First-principles data

Task: estimate the PET-OMat-S (machine-learned potential) result for monoclinic Ge7SSe3Te3 in Cm.
Answer: volume 25.5 Å³ per atom

Task: estimate the GGA-PBEsol result for orthorhombic MnCoP in Pnma ((100) plane strained biaxially by -0.5%).
Answer: volume 10.8 Å³ per atom
Experiment gives unstrained MnCoP (Pnma) a volume of 11.63 Å³/atom (diffraction).

Task: estimate the GGA-PBEsol result for tetragonal Ba3Sn2TiO9 in P4/mmm ((100) plane strained biaxially by -1.6%).
Answer: volume 13.2 Å³ per atom

Task: estimate the GGA-PBE result for orthorhombic ordered AlP0.75As0.25 in Amm2.
Answer: volume 21.5 Å³ per atom

Task: estimate the GGA-PBE result for Pd2Ag3Cu2Ga in Pmmm.
Answer: volume 15.3 Å³ per atom

Q: What does GGA-PBE give for monoclinic ordered Ge1.5Si1.5N4 in Pm (-1.5% strain applied along the [100] axis)?
A: The volume is 11.5 Å³ per atom.

Q: What does PET-MAD-S 1.6 (machine-learned potential) give for trigonal SnSi2Ge3 in P3m1 (at 2 GPa)?
A: The volume is 23.1 Å³ per atom.

Task: estimate the PET-OMat-S (machine-learned potential) result for tetragonal La3Ti3Al2C2 in P4mm.
Answer: volume 20.5 Å³ per atom